First-principles data

formula, symmetry, case, theory, result, measured
AlPb11S4Se4Te4, P3m1, -, r2SCAN, lattice parameter a 8.812 Å; c lattice constant 10.66 Å, -
CuPt-type AlInP2, -, -, PBEsol, lattice parameter a 4.009 Å; c lattice constant 19.66 Å, -
Al5GaP2As3Sb, Cm, -, r2SCAN, lattice parameter a 14.92 Å; cell parameter along the b axis 4.011 Å; c lattice constant 9.601 Å; conventional-cell β 105.9 °, -
Ag2Se, P212121, -, PBEsol, lattice parameter a 4.496 Å; cell parameter along the b axis 6.919 Å; c lattice constant 7.349 Å, "a = 4.336, b = 7.072, c = 7.779 Å (powder, 300 K, synchrotron XRD, on the paper's own axes)"
C4HfMoSi2, P3m1, -, PBE, lattice parameter a 3.236 Å; c lattice constant 11.02 Å, -
CsCl-type InY, -, -, r2SCAN, lattice parameter a 3.754 Å; mass density 6.394 g/cm^3; average nearest-neighbor distance 3.251 Å; In–neighbour distance averaged over the 8 closest atoms 3.251 Å, "a = 3.806 Å (CsCl type, 298 K)"
AlC3Nb4 MAX phase, -, "hafnium replacing niobium (3-fold site), 4.17% Hf substitution", PBE, lattice parameter a 3.148 Å; c lattice constant 24.35 Å; average distance from the dopant site to its 3 nearest neighbors 2.228 Å; change in cell volume per atom 0.425 %, -
Fe2AlB2, Cmmm, -, PBEsol, lattice parameter a 2.895 Å; cell parameter along the b axis 11.00 Å; c lattice constant 2.795 Å, "a = 2.917, b = 11.033, c = 2.866 Å (single crystal, 293 K, single-crystal X-ray diffraction, on the paper's own axes)"